LDA gives SbBiO4 [Cmcm] an electron effective mass of 0.88 m_e.
PBEsol gives GaAl2N3 [P3m1, No. 156] a lowest optical phonon at the zone centre (negative if imaginary) of 144.6 cm⁻¹, a mean electronic relative permittivity of 4.984, a long-wavelength refractive index (mean over directions) of 2.232 and a birefringence (extraordinary less ordinary index) of -0.003. In the lab, GaAl2N3 (alloy, P63mc) shows a refractive index of 2.176 (film, in the basal plane, prism coupling at 632.8 nm).